Simulation summary

In the lab, NbSe2Br2 (C2/m) shows a volume of 25.58 Å³/atom (293 K, diffraction). NbSe2Br2 (C2/m) was studied in rVV10, where its V/N equals 26.3 Å^3/atom.
Within rev-vdW-DF2, AuPS2 (Cm) is found to have a V/N of 21.8 Å^3/atom.
Within DFT (PBEsol), ordered Mg₀.₂Cd₀.₈S (Imm2) is found to have a V/N of 24.2 Å^3/atom.
Within r2SCAN meta-GGA, ordered Ga₂Sb₀.₅As₀.₅Bi (I-4) is found to have a V/N of 28.7 Å^3/atom.
CuMgTiZn (F-43m) (at 15 GPa) was studied in r2SCAN meta-GGA, where its V/N equals 13.4 Å^3/atom.
Measurements on unstrained Ba2RuInO6 (P-3m1) find a volume of 14.34 Å³/atom (diffraction). Within HSE06 hybrid DFT, Ba2RuInO6 (Fm-3m) (+0.5% biaxial strain in the (111) plane) (remark: not the ground state) is found to have a V/N of 13.8 Å^3/atom.
In experiments on FeNi3 (Pm-3m), the volume is 11.14 Å³/atom (diffraction). L12 FeNi₃ (Pm-3m) was studied in DFT (PBEsol), where its V/N equals 10.6 Å^3/atom.
Within DFT-LDA, BeGeP2 (I-42d) is found to have a V/N of 16.8 Å^3/atom.
Within DFT (PBEsol), Ta6AlSi (Pm-3) is found to have a V/N of 16.7 Å^3/atom.
Within r2SCAN+D3(BJ)-ATM, ClO₂SbSr (Cmcm) is found to have a V/N of 18.5 Å^3/atom.
ZrRhNiCu (Pmmm) (+3% uniaxial strain along [001]) was studied in HSE06 hybrid DFT, where its V/N equals 14.2 Å^3/atom.
Within PET-MAD-S 1.6 (machine-learned potential), Ca2ZnC3N6 (C2/m) (at 16 GPa) is found to have a V/N of 11.0 Å^3/atom.
Within r2SCAN+rVV10, CoV (Pm-3m) is found to have a V/N of 11.9 Å^3/atom.
Within r2SCAN+D3(BJ), HfIn₂N₂ (R-3m) is found to have a V/N of 17.3 Å^3/atom.
In experiments on TaSe2 (P63/mmc), the volume is 21.58 Å³/atom (diffraction). Within r2SCAN+SOC, TaSe₂ (tantalum diselenide) (P6₃/mmc) is found to have a V/N of 25.6 Å^3/atom.
Mg6SnAl (P4/mmm) was studied in mBEEF, where its V/N equals 21.2 Å^3/atom.